La2IrO5 (space group I4/m), at 10 GPa
functional: vdW-DF2
density of electronic states g(E) within roughly 0.4 eV on either side of the Fermi level: 0.559 states/eV per atom

Co4NiVS8 (space group R3m, #160), +3% biaxial strain in the (0001) plane
functional: OFR2
density of electronic states g(E) within roughly 0.4 eV on either side of the Fermi level: 0.347 states/eV per atom
spin polarization near the Fermi level: -13.45 %
maximum atom-resolved spin moment: 2.024 μ_B

TaSn2PtTe8 (space group P3m1, #156)
functional: BEEF-vdW
density of electronic states g(E) within roughly 0.4 eV on either side of the Fermi level: 0.499 states/eV per atom

EuHg (space group Pm-3m, #221), started as CsCl type
functional: mBEEF
density of electronic states g(E) within roughly 0.4 eV on either side of the Fermi level: 2.113 states/eV per atom
spin polarization near the Fermi level: 70.16 %
maximum atom-resolved spin moment: 6.746 μ_B

Sc4Mn2Fe2Si3Ge (space group Pm, #6)
functional: vdW-DF2
density of electronic states g(E) within roughly 0.4 eV on either side of the Fermi level: 0.943 states/eV per atom
spin polarization near the Fermi level: -12.84 %
maximum atom-resolved spin moment: 2.164 μ_B

MnFe2SiGe (space group Pmm2, #25)
functional: HSEsol
density of electronic states g(E) within roughly 0.4 eV on either side of the Fermi level: 0.359 states/eV per atom
spin polarization near the Fermi level: -28.37 %
maximum atom-resolved spin moment: 3.855 μ_B

La8Sc2Sb2SeS3 (space group C2/m, #12)
functional: HSE06
density of electronic states g(E) within roughly 0.4 eV on either side of the Fermi level: 0.649 states/eV per atom

InBi2Te4 (space group Pbam, #55)
functional: HSE06
density of electronic states g(E) within roughly 0.4 eV on either side of the Fermi level: 0.298 states/eV per atom

MoAl5 (space group P6322)
functional: HSE06
density of electronic states g(E) within roughly 0.4 eV on either side of the Fermi level: 0.143 states/eV per atom
relative energy vs. the P321 polymorph: -6.22 meV/atom

ScTaZn4 (space group P6_3mc, #186)
functional: HSE06
density of electronic states g(E) within roughly 0.4 eV on either side of the Fermi level: 0.812 states/eV per atom

Nb2CrMn3Ni6 (space group C2/m), on the lattice of Nb2CrMn3Ru6
functional: PBEsol
density of electronic states g(E) within roughly 0.4 eV on either side of the Fermi level: 1.107 states/eV per atom
spin polarization near the Fermi level: -19.84 %
maximum atom-resolved spin moment: 3.579 μ_B

USb2 (space group P4/nmm, #129)
functional: PBEsol
density of electronic states g(E) within roughly 0.4 eV on either side of the Fermi level: 2.153 states/eV per atom
maximum atom-resolved spin moment: 1.815 μ_B
experimental value: ordered moment = 1.88 μB (for U)

WHfS2Te2 (space group P-3m1, #164)
functional: r2SCAN
density of electronic states g(E) within roughly 0.4 eV on either side of the Fermi level: 0.451 states/eV per atom

Mg2Ni10As3P (space group C2, #5)
functional: PBEsol
density of electronic states g(E) within roughly 0.4 eV on either side of the Fermi level: 0.608 states/eV per atom

VMo3S7Se (space group Cm), -1% uniaxial strain along [001]
functional: HSE06+D3(BJ)
density of electronic states g(E) within roughly 0.4 eV on either side of the Fermi level: 0.193 states/eV per atom
strain-induced change in total energy: 1.257 meV/atom
applied uniaxial stress (σ > 0 for tension): -2.403 GPa

MnCdZn2 (space group I4/mmm, #139)
functional: LDA
density of electronic states g(E) within roughly 0.4 eV on either side of the Fermi level: 0.491 states/eV per atom
polycrystalline shear modulus in the Voigt-Reuss-Hill approximation: 39.36 GPa
VRH Young's modulus: 105.3 GPa
highest zone-center phonon frequency of the computed cell: 216.8 cm^-1
maximum atom-resolved spin moment: 3.175 μ_B
magnetocrystalline anisotropy energy E_MCA (positive favors an easy axis): -0.017 meV/atom